| crystal | space group | case | theory | remark | result | expt. |
|---|---|---|---|---|---|---|
| Ca2CdI6 | P-31m, trigonal | V(Ca)^{0}, 27-atom cell | HSE06+D3(BJ) | - | calculated largest spacing between adjacent energy levels near the Fermi level 1.956 eV; calculated HOMO-LUMO gap 1.073 eV; total magnetization of the cell 2 μB; largest local magnetic moment (spin contribution) 0.398 μB | - |
| ordered In0.75Al0.25As0.5Sb0.5 | Pmm2, orthorhombic | - | B1WC | - | calculated largest spacing between adjacent energy levels near the Fermi level 0.496 eV; calculated HOMO-LUMO gap 0.496 eV | - |
| delafossite YCuO2 | R-3m | Sc substituting for Cu, 1 in 7 | DD-r²SCANH | - | calculated largest spacing between adjacent energy levels near the Fermi level 2.068 eV; calculated HOMO-LUMO gap 1.913 eV | undoped YCuO2 (phase not stated): optical gap 3.5 eV |
| Rb2As3 | Fmmm, orthorhombic | V(As)^{0} (site 2 of 2), 30-atom cell | WC | - | calculated largest spacing between adjacent energy levels near the Fermi level 0.392 eV; calculated HOMO-LUMO gap 0.000 eV | - |
| OsCl4 | Cmmm | - | HSE06+D3(BJ) | - | calculated largest spacing between adjacent energy levels near the Fermi level 2.026 eV; calculated HOMO-LUMO gap 2.026 eV; largest local magnetic moment (spin contribution) 1.270 μB | - |
| Ga6P5As | P-4m2 | S substituting for P (site 3 of 3), 1 in 20 | TASK | - | calculated largest spacing between adjacent energy levels near the Fermi level 1.935 eV; calculated HOMO-LUMO gap 0.000 eV | - |
| ordered Sc0.5In0.375Al0.125N | R3m, rhombohedral | - | r2SCAN | - | calculated largest spacing between adjacent energy levels near the Fermi level 1.460 eV; calculated HOMO-LUMO gap 1.460 eV | - |
| ordered ZnS0.5Te0.5 | R3m, rhombohedral | S(Te)^{0}, 28-atom cell | PBE0@PBE | - | calculated largest spacing between adjacent energy levels near the Fermi level 2.092 eV; calculated HOMO-LUMO gap 2.092 eV | undoped ZnS0.5Te0.5 (alloy): band gap 2.36 eV |
| Ga3Al4P4As3 | R3m | neutral As-on-Ga antisite (site 1 of 3), 42-atom cell | PBEsol | - | calculated largest spacing between adjacent energy levels near the Fermi level 0.325 eV; calculated HOMO-LUMO gap 0.325 eV | - |
| Cu2ZnSiSe2Te2 | C2, monoclinic | - | HSE06 | - | calculated largest spacing between adjacent energy levels near the Fermi level 1.376 eV; calculated HOMO-LUMO gap 1.376 eV | - |
| magnesium metasilicate ilmenite | - | Sn(Si), 1 in 14 | HSE06 | doubtful: the cell isn't fully relaxed | calculated largest spacing between adjacent energy levels near the Fermi level 7.370 eV; calculated HOMO-LUMO gap 7.370 eV | undoped MgSiO3 (enstatite, Pbca): band gap 8.8 eV (300 K, normal-incidence specular reflectance) |
| copper(I) tetracyanoborate | P-43m, cubic | Cl(N), 1 in 16 | HSE06 | - | calculated largest spacing between adjacent energy levels near the Fermi level 2.943 eV; calculated HOMO-LUMO gap 2.943 eV; total magnetization of the cell 2 μB; largest local magnetic moment (spin contribution) 0.851 μB | - |
| Ga3Al2N2P3 | Cm, monoclinic | V(Ga)^{0} (site 2 of 3), 30-atom cell | HSE06 | doubtful: the moment doesn't fit the electron count, so bands are partly filled on this k-mesh | calculated largest spacing between adjacent energy levels near the Fermi level 1.082 eV; calculated HOMO-LUMO gap 0.000 eV; total magnetization of the cell 0.750 μB; largest local magnetic moment (spin contribution) 0.492 μB | - |
| tritin tetroxide | P21/c, monoclinic | - | BEEF-vdW | - | calculated largest spacing between adjacent energy levels near the Fermi level 1.950 eV; calculated HOMO-LUMO gap 1.950 eV | Sn3O4 (P21/c): band gap 2.61 eV (nanostructure, diffuse reflectance) |
| ordered Cs0.5K1.5AuSb | Pm, monoclinic | - | HSE06 | - | calculated largest spacing between adjacent energy levels near the Fermi level 1.353 eV; calculated HOMO-LUMO gap 1.353 eV | - |
| ordered In0.4Al0.6P0.6As0.4 | Cm, monoclinic | Sn(P) (next to 4 Al), 11.1% Sn | DD-r²SCANH | doubtful: a hybrid seldom loses a moment, so this one has probably kept a false state from its start | calculated largest spacing between adjacent energy levels near the Fermi level 1.434 eV; calculated HOMO-LUMO gap 0.000 eV; total magnetization of the cell 0.000 μB; largest local magnetic moment (spin contribution) 0.000 μB | - |
| BaZn2Sb2 | Pnma, orthorhombic | K(Ba), 25% K | HSE06 | - | calculated largest spacing between adjacent energy levels near the Fermi level 0.397 eV; calculated HOMO-LUMO gap 0.000 eV | - |
| trigonal potassium hexafluorogermanate | - | - | vdW-DF-cx | - | calculated largest spacing between adjacent energy levels near the Fermi level 6.101 eV; calculated HOMO-LUMO gap 6.101 eV | - |
| CaSn2O3 | Pnma, orthorhombic | N(O) (site 2 of 2), 4.17% N | GW (G₀W₀@r²SCAN) | doubtful | calculated largest spacing between adjacent energy levels near the Fermi level 1.211 eV | - |
| β-magnesium orthosilicate | - | Bi(Si), 1 in 4 | AM05 | - | calculated largest spacing between adjacent energy levels near the Fermi level 3.128 eV; calculated HOMO-LUMO gap 0.000 eV | undoped Mg2SiO4 (Pnma): optical gap 8.4 eV (optical absorption and reflectivity) |
| strontium zinc oxide | R-3m, rhombohedral | - | mBJ | - | calculated largest spacing between adjacent energy levels near the Fermi level 3.626 eV; calculated HOMO-LUMO gap 3.626 eV | SrZnO2 (Pnma): band gap 3.95 eV (nanostructure, optical absorption edge) |
| MgCdZnSe3 | Imm2, orthorhombic | V(Cd)^{0}, 30-atom cell | LDA | doubtful: the moment doesn't fit the electron count, so bands are partly filled on this k-mesh | calculated largest spacing between adjacent energy levels near the Fermi level 1.155 eV; calculated HOMO-LUMO gap 0.000 eV | - |
| orthorhombic InS | Pnnm | - | DD-RSH-CAM | doubtful: the k-points may have missed a band edge, or a crossing of bands | calculated largest spacing between adjacent energy levels near the Fermi level 1.911 eV; calculated HOMO-LUMO gap 1.911 eV | band gap 2.11 eV (orthorhombic, single crystal, 10 K, optical absorption) |
| ordered Zn2Sn0.5Ge0.5O4 | C2/m, monoclinic | Ge(Zn)^{0} (4-fold site), 28-atom cell | HSE06 | - | calculated largest spacing between adjacent energy levels near the Fermi level 0.917 eV; calculated HOMO-LUMO gap 0.872 eV | - |
| Li3Ta3O8N | P-1, triclinic | close pair | r2SCAN | - | calculated largest spacing between adjacent energy levels near the Fermi level 2.328 eV; calculated HOMO-LUMO gap 2.328 eV | - |
| BaCdOSe | P63mc, hexagonal | - | PBEsol | - | calculated largest spacing between adjacent energy levels near the Fermi level 1.579 eV; calculated HOMO-LUMO gap 1.579 eV | - |
| Sc2InAlN4 | R3m | P substituting for N (next to 3 Al and 3 In), 1 in 16 | HSE06 | - | calculated largest spacing between adjacent energy levels near the Fermi level 1.653 eV; calculated HOMO-LUMO gap 1.653 eV | - |
| In2CdGa5Se6S2 | Cm, monoclinic | middle pair | vdW-DF-cx | - | calculated largest spacing between adjacent energy levels near the Fermi level 0.431 eV; calculated HOMO-LUMO gap 0.000 eV | - |
| BiCrS3 | P-1, triclinic | - | GW (G₀W₀@r²SCAN) | - | calculated largest spacing between adjacent energy levels near the Fermi level 1.332 eV; calculated HOMO-LUMO gap 1.332 eV | - |
| Be2ZnTe3 | Cc, monoclinic | Zn(Be)^{0} (site 1 of 2), 36-atom cell | HSE06 | - | calculated largest spacing between adjacent energy levels near the Fermi level 2.739 eV; calculated HOMO-LUMO gap 2.739 eV | - |
| Zr3TiS8 | - | P substituting for S (next to 1 Ti and 2 Zr) in a sheet, 1 in 24 | LDA | - | calculated largest spacing between adjacent energy levels near the Fermi level 0.561 eV; calculated HOMO-LUMO gap 0.000 eV | - |
| BaMgSi | Pnma, orthorhombic | Al(Mg), 1 in 8 | HSE06 | - | calculated largest spacing between adjacent energy levels near the Fermi level 0.244 eV; calculated HOMO-LUMO gap 0.000 eV | - |